Simulation summary

When Ba2Cu2Se3 in #90 is calculated with r²SCAN, the mean atomic volume is 30 Å³ per atom. We ran r²SCAN on Ti3Nb2Mn5 in #8 and found that its mean atomic volume is 15 Å³ per atom. We ran r2SCANh on Mg4V3O7 in R-3 and found that its mean atomic volume is 10 Å³ per atom. We ran r2SCAN+rVV10 on GaSnTaS5 in #1 and found that its mean atomic volume is 23 Å³ per atom. Measurements on Na2Mn(SO4)2·2H2O (P21/c) find a volume of 10.52 Å³/atom (diffraction). We ran r2SCAN+U on Na2Mn(SO4)2·2H2O in #14 and found that its mean atomic volume is 10 Å³ per atom. We ran r²SCAN on In2AlN2 in #131 and found that its mean atomic volume is 18 Å³ per atom. When V2WO7 in Cm is calculated with r2SCAN+U+rVV10, the mean atomic volume is 12 Å³ per atom. We ran r²SCAN on Al3B in #63 and found that its mean atomic volume is 14 Å³ per atom. We ran r²SCAN on Sc6Mn3Ni6RuGa2 in C2/m and found that its mean atomic volume is 15 Å³ per atom. We ran r2SCAN+U on HfVO4 in #12 and found that its mean atomic volume is 13 Å³ per atom. We ran r2SCAN+rVV10 on InGaIrS5 in #10 (ISPIN = 1) and found that its mean atomic volume is 19 Å³ per atom. We ran r2SCAN+rVV10 on Zr(CO3)2 in #15 and found that its mean atomic volume is 14 Å³ per atom. We ran r2SCAN+rVV10 on Au2RuTe3 in #15 (ISPIN = 1) and found that its mean atomic volume is 23 Å³ per atom. When CuSiO3 (R-3) is measured, the volume is 15.50 Å³/atom (diffraction). When CuSiO3 in Pmc21 is calculated with r2SCAN+U, the mean atomic volume is 11 Å³ per atom. In experiments on YAsO4 (I41/amd), the volume is 12.40 Å³/atom (diffraction). When chernovite-(Y) (YAsO4) is calculated with r²SCAN, the mean atomic volume is 13 Å³ per atom. We ran r²SCAN on α-Nb2C in #62 and found that its mean atomic volume is 14 Å³ per atom. When Hf5Te12 in #12 (ISPIN = 1) is calculated with rev-vdW-DF2, the mean atomic volume is 31 Å³ per atom. When Al2MoO5 in #194 is calculated with r²SCAN, the mean atomic volume is 12 Å³ per atom. We ran r2SCAN+rVV10 on Ba2WS5 in #14 and found that its mean atomic volume is 29 Å³ per atom. We ran r²SCAN on YbZnCl5 in #12 and found that its mean atomic volume is 28 Å³ per atom. When Zr3PtB3 in #166 is calculated with r²SCAN, the mean atomic volume is 14 Å³ per atom. We ran r²SCAN on Ru6Si in #11 and found that its mean atomic volume is 13 Å³ per atom. When Co4Sn5 in P-1 is calculated with r²SCAN, the mean atomic volume is 25 Å³ per atom. We ran GGA-PBEsol on Tl2SnS2 in #164 and found that its mean atomic volume is 27 Å³ per atom.